Computed values

At the HISS+SOC level, an atomically thin sheet of WReS4 (remark: doubtful) shows a calculated widest gap near the Fermi level of 0.750 eV.
In experiments on undoped As2Se3 (amorphous), the optical gap is 1.7 eV (optical absorption edge). According to hybrid DFT (HSE06), Au substituting for As (6-fold site) in As2Se3 (C2/m) (1 in 12) has a calculated widest gap near the Fermi level of 1.175 eV and a calculated gap between filled and empty levels of 1.175 eV.
Experimentally, undoped ZnSnO3 (R-3) has an optical gap of 3.7 eV (at an unstated temperature, by optical absorption). At the hybrid DFT (HSE06) level, Mo substituting for Zn in ilmenite-type ZnSnO3 (R-3) (1 in 8) (remark: doubtful: the moment doesn't fit the electron count, so bands are partly filled on this k-mesh) shows a calculated widest gap near the Fermi level of 2.265 eV, a calculated gap between filled and empty levels of 0.000 eV, a net spin moment of the cell of 3 μB and a largest spin moment on one atom of 1.994 μB.
According to r2SCAN+rVV10, Y substituting for Sb in SnSb2Te4 (R-3m) (1 in 8) has a calculated widest gap near the Fermi level of 0.700 eV and a calculated gap between filled and empty levels of 0.700 eV.
At the hybrid DFT (HSE06) level, a Rh substitutional on Ga (RhGa) in Ga2S2Te (#109) (1 out of 16) shows a calculated widest gap near the Fermi level of 1.766 eV and a calculated gap between filled and empty levels of 1.766 eV.
At the HSE12s level, Cs2IrPdO6 (P-3m1) (remark: not the ground state) shows a calculated widest gap near the Fermi level of 2.182 eV, a calculated gap between filled and empty levels of 2.182 eV and a largest spin moment on one atom of 1.454 μB.
In experiments on undoped SiO2 (amorphous, fused silica), the band gap is 8.9 eV. At the DFT (r2SCAN) level, a Be substitutional on Si (BeSi) (site 2 of 4) in SiO2 (#1) (1 out of 8) shows a calculated widest gap near the Fermi level of 5.128 eV and a calculated gap between filled and empty levels of 0.583 eV.
Experimentally, Zn0.75Mg0.25S (alloy, P63mc) has a band gap of 3.95 eV (film, 300 K, optical transmission). According to HSEsol, a Sb substitutional on S (SbS) in MgZn3S4 (#121) (1 out of 16) (remark: doubtful) has a calculated widest gap near the Fermi level of 1.368 eV, a net spin moment of the cell of 1 μB and a largest spin moment on one atom of 0.454 μB.
At the DD-RSH-CAM level, Zn4Se3Te (Amm2) shows a calculated widest gap near the Fermi level of 2.213 eV and a calculated gap between filled and empty levels of 2.213 eV.
When undoped LaGaO3 (orthorhombic perovskite, Pnma) is measured, the band gap is 4.4 eV. At the hybrid DFT (HSE06) level, Cd substituting for Ga in orthorhombic LaGaO3 (Pnma) (1 in 8) shows a calculated widest gap near the Fermi level of 4.142 eV, a calculated gap between filled and empty levels of 0.585 eV, a net spin moment of the cell of 1 μB and a largest spin moment on one atom of 0.191 μB.
According to hybrid DFT (HSE06), a Zn substitutional on Ca (ZnCa) in Ca2Al2O5 (#46) (1 out of 8) has a calculated widest gap near the Fermi level of 4.980 eV and a calculated gap between filled and empty levels of 4.980 eV.
According to PBE0-1/3, LiBaBO3 (P21/c) has a calculated widest gap near the Fermi level of 7.706 eV and a calculated gap between filled and empty levels of 7.706 eV.
At the hybrid DFT (HSE06) level, a Ta substitutional on Hf (TaHf) (site 1 of 3) in Hf3SnO8 (#3) (1 out of 6) shows a calculated widest gap near the Fermi level of 4.479 eV and a calculated gap between filled and empty levels of 0.000 eV.
At the GW (G0W0@r2SCAN) level, a Ba substitutional on Mg (BaMg) (6-fold site) in Mg3Nb6O11 (#164) (1 out of 6) shows a calculated widest gap near the Fermi level of 1.395 eV and a calculated gap between filled and empty levels of 1.395 eV.
At the PBE0 level, Pb5Cd2Se2Te5 (#8) shows a calculated widest gap near the Fermi level of 1.305 eV and a calculated gap between filled and empty levels of 1.305 eV.
According to r2SCAN+rVV10, Ir substituting for Te (6-fold site) in Te4O9 (R-3) (1 in 16) has a calculated widest gap near the Fermi level of 1.250 eV and a calculated gap between filled and empty levels of 1.016 eV.
According to DFT-PBEsol, a neutral Ge vacancy (site 1 of 2) in MgZnGe3O8 (Cm) (26-atom cell) has a calculated widest gap near the Fermi level of 2.770 eV and a calculated gap between filled and empty levels of 0.064 eV.
At the DFT-PBEsol level, Cs2SnF6 (#225) shows a calculated widest gap near the Fermi level of 5.775 eV and a calculated gap between filled and empty levels of 5.775 eV.
According to DSH, an As substitutional on P (AsP) in LaH6P3O12 (#143) (1 out of 9) has a calculated widest gap near the Fermi level of 9.480 eV and a calculated gap between filled and empty levels of 9.480 eV.
According to r2SCAN+D3(BJ)-ATM, a P substitutional on Si (PSi) in Ge11Si (#6) (1 out of 4) has a calculated widest gap near the Fermi level of 0.428 eV and a calculated gap between filled and empty levels of 0.000 eV.
At the DD-r2SCANH level, a B substitutional on C (BC) (site 1 of 2) in NaLaC2O6 (#26) (1 out of 8) (remark: doubtful: the run may have ended in a false, metastable or unconverged electronic or spin state) shows a calculated widest gap near the Fermi level of 7.313 eV and a calculated gap between filled and empty levels of 0.000 eV.
At the mBEEF level, a sheet of AlCl3 shows a calculated widest gap near the Fermi level of 6.468 eV and a calculated gap between filled and empty levels of 6.468 eV.
At the DFT-PBEsol level, S substituting for O (site 1 of 3) in ZnSiO3 (Ibam) (1 in 24) shows a calculated widest gap near the Fermi level of 3.349 eV and a calculated gap between filled and empty levels of 3.349 eV.
Measurements on undoped CuTa2O6 (phase not stated) find a band gap of 2.4 eV (approximate). At the hybrid DFT (HSE06) level, an Ag substitutional on Cu (AgCu) (site 2 of 2) in CuTa2O6 (#71) (1 out of 4) (remark: doubtful) shows a calculated widest gap near the Fermi level of 1.683 eV.
At the hybrid DFT (HSE06) level, an As substitutional on N (AsN) (next to 2 Ga and 2 In) in In2Ga2AlN5 (#8) (1 out of 25) shows a calculated widest gap near the Fermi level of 1.406 eV and a calculated gap between filled and empty levels of 1.406 eV.
At the DFT-PBEsol level, a neutral N vacancy (VN) in pyrite-type SnN2 (24-site supercell) (remark: doubtful) shows a calculated widest gap near the Fermi level of 0.416 eV.
At the LAK level, MgHg3Se4 (#121) shows a calculated widest gap near the Fermi level of 0.512 eV and a calculated gap between filled and empty levels of 0.512 eV.
According to hybrid DFT (HSE06), a neutral N vacancy (VN) (next to 3 Ge) in SnGe5N8 (#82) (28-site supercell) has a calculated widest gap near the Fermi level of 0.755 eV, a calculated gap between filled and empty levels of 0.587 eV, a net spin moment of the cell of 1 μB and a largest spin moment on one atom of 0.259 μB.
As measured, undoped HfO2 (monoclinic, P21/c) has a band gap of 5.8 eV. According to DD-r2SCANH, a Co substitutional on Hf (CoHf) in orthorhombic-II HfO2 (doped with 25% cobalt) (remark: doubtful: the cells may be in different spin or electronic states, so their differences needn't come from the stated change) has a calculated widest gap near the Fermi level of 1.385 eV and a calculated gap between filled and empty levels of 1.353 eV.
According to hybrid DFT (HSE06), a neutral Ar interstitial in K3BP2 (C2/c) (24-atom cell) has a calculated widest gap near the Fermi level of 2.299 eV and a calculated gap between filled and empty levels of 2.299 eV.
Experiment gives In0.5Ga0.5N (alloy, wurtzite, P63mc) a band gap of 1.75 eV (film, 295 K, optical absorption). At the hybrid DFT (HSE06) level, a neutral In-on-Ga antisite in InGaN2 (P-4m2) (32-atom cell) shows a calculated widest gap near the Fermi level of 1.328 eV and a calculated gap between filled and empty levels of 1.328 eV.
According to MGGAC, a Ge substitutional on Si (GeSi) in Cu2SiTe3 (#43) (1 out of 4) has a calculated widest gap near the Fermi level of 0.307 eV and a calculated gap between filled and empty levels of 0.307 eV.